DFT results

ordered W<sub>0.25</sub>Mo<sub>0.75</sub>O<sub>3</sub> (space group #6); PBE; hole mass (harmonic mean over directions) 1.752 m_e
BaHf<sub>2</sub>O<sub>6</sub>Sr (space group #225); revPBE (remark: doubtful); hole mass (harmonic mean over directions) 1.287 m_e
Ge<sub>2</sub>Hg<sub>3</sub>MgSe<sub>8</sub> (space group #5); PBEsol+D3(BJ); hole mass (harmonic mean over directions) 0.144 m_e
orthorhombic perovskite sodium zinc fluoride, ε<sub>biax</sub> = +3% in the (001) plane, all other strains zero; PBEsol (remark: doubtful); hole mass (harmonic mean over directions) 1.595 m_e
B4N3P (space group Cm), +0.75% biaxial strain in the (001) plane; r²SCAN; hole mass (harmonic mean over directions) 0.352 m_e; energy relative to the unstrained cell 1.551 meV/atom; mean in-plane stress, positive in tension 4.916 GPa
manganese metagermanate ilmenite, at a pressure of 10 GPa; r²SCAN; hole mass (harmonic mean over directions) 2.571 m_e; largest spin moment on one atom 4.484 μB [lab value: MnGeO3 (R-3): ordered moment 4.6 μB (for Mn, at 4.2 K, by neutron diffraction, on a powder)]
WSeTe, sheet; PBEsol; hole mass (harmonic mean over directions) 0.448 m_e
ordered In<sub>0.25</sub>Ga<sub>0.75</sub>P (space group #6); PBE+D3; hole mass (harmonic mean over directions) 0.222 m_e
Br<sub>6</sub>HgSn, nanosheet; PBE+D3(BJ) (remark: doubtful); hole mass (harmonic mean over directions) 1.585 m_e
InGaSe2 (space group P3m1), +0.75% biaxial strain in the (0001) plane; r2SCAN+D3(BJ); hole mass (harmonic mean over directions) 0.273 m_e; energy relative to the unstrained cell 0.802 meV/atom; mean in-plane stress, positive in tension 0.738 GPa
ordered In<sub>0.6</sub>Al<sub>0.4</sub>P (space group #119), (001) biaxial strain, ε = +1%; r2SCAN+D4; hole mass (harmonic mean over directions) 0.283 m_e
Sc2HfGeO7 (space group Cmc21), on the lattice of Sc2TiGeO7; PBE (remark: doubtful); hole mass (harmonic mean over directions) 7.518 m_e
CaO<sub>6</sub>Sn<sub>2</sub>Sr (space group #225); revTPSS; hole mass (harmonic mean over directions) 0.983 m_e
BrGe<sub>2</sub>P, nanosheet, -1% equibiaxial in-plane strain; PBEsol; hole mass (harmonic mean over directions) 0.318 m_e; energy relative to the unstrained cell 1.258 meV/atom; mean in-plane stress, positive in tension -0.971 N/m
Ba<sub>2</sub>O<sub>9</sub>SrTi<sub>3</sub> (space group #38); PBEsol (remark: doubtful); hole mass (harmonic mean over directions) 1.186 m_e
Mg<sub>2</sub>PbSeTe<sub>2</sub> (space group #44); LDA (remark: doubtful); hole mass (harmonic mean over directions) 0.877 m_e